Within HLE16, zinc blende ZnSe in F-43m, no. 216 (at 1 GPa) is found to have an average ε∞ of 5.118, an orientationally averaged refractive index in the long-wavelength limit of 2.262 and a birefringence Δn (ne − no) of 0.000. In experiments on ZnSe (F-43m) at ambient pressure, the electronic permittivity is 5.9. In experiments on ZnSe (cubic, F-43m) at ambient pressure, the refractive index is 2.6 (single crystal, at 633 nm).
Within HSE06, BaPtZn2Si in I4mm (on the lattice of BaPtZn2Ge) is found to have a density of states within about 0.2 eV of the Fermi energy of 0.329 states/eV per atom.
tetragonal In2GeS in I-42d, no. 122 was studied in LDA, where its ΔEf equals -0.3 eV atom⁻¹.
rhombohedral LaCuAs2 in R-3m, no. 166 was studied in PET-MAD-S 1.6 (machine-learned potential), where its C11 equals 40.35 GPa, its C12 equals 153.2 GPa, its C13 equals 53.48 GPa, its C33 equals 141.1 GPa and its C44 equals -135.9 GPa.
tetragonal CaZn4O5 in I4/mmm, no. 139 was studied in MACE-MPA-0 (machine-learned potential), where its ΔEf equals -1.7 eV atom⁻¹.
tetragonal CsAgHgSe2 in I-4m2, no. 119 was studied in HSE06, where its ΔEf equals -0.6 eV atom⁻¹.
Within r2SCAN, monoclinic InMoO4F in C2/m, no. 12 (remark: without LO-TO splitting) is found to have a top zone-centre optical mode of 994 1/cm.
tetragonal La2CoIrGe2 in P-4m2, no. 115 was studied in r2SCAN, where its volume equals 22 Å³ per atom.
Within optB88-vdW, rhombohedral WPd4 in R-3m, no. 166 is found to have a volume of 15 Å³ per atom.
tetragonal ZrTaRu2 in P4/mmm, no. 123 was studied in PBEsol, where its C13 equals 194.6 GPa, its C33 equals 249.6 GPa, its C44 equals 71.24 GPa, its isotropically averaged Drude plasma energy equals 5.455 eV, its Drude plasma frequency for light polarized in the basal plane equals 5.127 eV and its intraband plasma frequency ωp (E ∥ c) equals 6.059 eV.
rhombohedral In3AlSb2As2 in R3m, no. 160 was studied in MACE-MPA-0 (machine-learned potential), where its lowest q = 0 optical phonon frequency ν_opt (minus sign if imaginary) equals 29.94 1/cm.
Within PET-OMat-S (machine-learned potential), tetragonal SnGeSi4 in I-4m2, no. 119 (-1.5% biaxial strain in the (001) plane) is found to have a strain energy per atom of 4.229 meV atom⁻¹ and a mean in-plane stress σ∥ (positive = tensile) of -1.983 GPa.
CaWS4 in I41/a was studied in HSE06, where its volume equals 25 Å³ per atom.
orthorhombic Zn5S3Te2 in Imm2, no. 44 was studied in PBEsol (remark: without LO-TO splitting), where its top zone-centre optical mode equals 331 1/cm.
Within PBEsol, orthorhombic SnGe3Si6 in Imm2, no. 44 is found to have a θD from the mean sound velocity of 422.2 K.
Within MACE-MPA-0 (machine-learned potential), orthorhombic IrRh2 in Immm, no. 71 is found to have a volume of 14 Å³ per atom.